{"formula": "PbFeF6", "sg": "No. 225", "xc": "MS-PBEl", "remark": "doubtful: it includes the strain energy of another functional's geometry", "formation energy [eV/atom]": -2.01}
{"formula": "HgZn5S4Te2", "sg": "R3", "xc": "DFT-PBEsol", "calculated smallest direct gap [eV]": 0.573}
{"formula": "Al2Ge2Se3S", "sg": "No. 42", "xc": "DFT-r2SCAN", "density of states within about 0.4 eV of the Fermi level [states/eV per atom]": 0.195, "highest zone-centre vibration of the computed cell [cm⁻¹]": 464.4}
{"formula": "Ag2GeS3", "sg": "No. 36", "xc": "DFT-HSE06", "calculated band gap [eV]": 1.70, "expt.": "optical gap 2.04 eV (extrapolated as for an indirect gap, at an unstated temperature, by diffuse reflectance, on a polycrystalline sample)"}